Calculated properties

- Cd4ZnSTe4 (space group R3m): PET-OMAD-S (machine-learned potential) softest optical mode frequency at q = 0 (negative if unstable) 21.48 cm^-1
- PNO2F6 (space group C2/m): r²SCAN+D3(BJ) (remark: doubtful) harmonic average of the effective mass of holes over crystal directions 8.589 m_0
- SrMgNi2Si2 (space group P-3m1), on the lattice of SrMgPt2Si2: DFT (PBEsol) DOS near E_F (about ±0.2 eV) 0.486 states/eV per atom
- NbVReMoB4 (space group Amm2): DFT (r2SCAN) longest Re–X distance (X = first-shell neighbor) 2.433 Å
- trichromium dicarbide (Cr3C2) (space group Cmcm), +3% biaxial strain in the (001) plane: DFT (PBEsol) calculated E_g 0.00 eV [measured: unstrained Cr3C2 (Pnma): band gap = 0 eV (metallic, no gap)]
- TaMn2Ga (space group P4/mmm), +1.2% biaxial strain in the (001) plane: PBEsol+DMFT calculated E_g 0.00 eV
- Cr10FeCo (space group I4/mmm): DFT (PBEsol) net spin moment 0.35 Bohr magnetons per atom
- CrNbCN (space group C2/m): MACE-MPA-0 (machine-learned potential) bulk modulus B_0 209 GPa
- L12 VPt3: PBEsol+SOC net spin moment 0.32 Bohr magnetons per atom [measured: saturation moment per atom = 0.025 μB (4.2 K, high-field magnetization to 150 kOe)]
- WSi (space group P4/nmm): rVV10 volume per atom 14.5 Å³/atom
- Ti3Sn (space group Pm-3m), +1.12% shear strain between [110] and [001]: DFT (r2SCAN) average nearest-neighbor distance ⟨d_NN⟩ 2.926 Å, shortest Ti–X distance (X in the first shell) 2.926 Å, longest Ti–X distance (X = first-shell neighbor) 2.949 Å
- AgF2H (space group R-3m), at 8 GPa: DFT (PBEsol) (remark: without LO-TO splitting) top zone-centre optical mode 1855 cm^-1
- β-zirconium monosilicide (space group Cmcm), +1.5% uniaxial strain along [100]: PET-OMAD-S (machine-learned potential) E(ε) − E(0) 1.761 meV per atom, uniaxial stress (tension positive) 2.184 GPa
- indium orthotantalate (InTaO4) (space group Cmcm): mBEEF calculated E_g 3.81 eV
- Cs2NiCl5 (space group P4/mmm): HISS net spin moment 0.00 Bohr magnetons per atom
- LaFI2 (space group P63/mmc): r²SCAN+D3(BJ) calculated lowest direct band-gap energy E_dir 3.036 eV
- KMn2Br7 (space group Cmmm): DFT (r2SCAN) (remark: not the ground state) density 3.683 g/cc, average nearest-neighbor distance ⟨d_NN⟩ 2.565 Å, unit-cell parameter a 8.190 Å, cell parameter along the b axis 18.58 Å, lattice constant c 4.197 Å, Br-site bond distance averaged over the first neighbor shell 2.475 Å
- MgAu2SiSe4 (space group I-42m): DFT (PBEsol) (remark: without LO-TO splitting) top zone-centre optical mode 383 cm^-1
- barium indium oxide (Ba2In2O5) (space group Ima2): DFT (r2SCAN) electron effective mass 0.27 m_0
- Ag4Cd2SiGeSe4Te4 (space group C2): DFT (PBEsol) volume per atom 28.1 Å³/atom
- β-HgS (space group F-43m), -3.6% uniaxial strain along [111]: hybrid DFT (HSE06) E(ε) − E(0) 8.358 meV per atom, uniaxial stress (tension positive) -2.553 GPa
- ScTi2In3 (space group Cmmm): PET-MAD-S 1.6 (machine-learned potential) (remark: without LO-TO splitting) top zone-centre optical mode 240 cm^-1
- FeAg3F7 (space group Cmmm), +5.4% shear strain between [100] and [001]: WC DOS near E_F (about ±0.4 eV) 0.513 states/eV per atom, degree of spin polarisation around E_F 35.96 %, maximum spin magnetic moment on a single atom 3.972 Bohr magnetons
- HfRhCuZn (space group I-4m2): OFR2 DOS near E_F (about ±0.2 eV) 0.381 states/eV per atom, mean carrier speed at the Fermi energy 2.583 10⁵ m/s